C16H28CuN2O2 (C2/c): calculated and measured properties

### Volume
| source | value | notes |
|---|---|---|
| rVV10 | 8.586 Å³/atom | calculated |
| r2SCAN+D4 | 8.693 Å³/atom | calculated |
| r2SCAN+D3(BJ) | 8.59 Å³/atom | calculated |
| HSE06+D3 | 8.672 Å³/atom | calculated |
| expt. | 9.14 Å³/atom | 173 K, diffraction |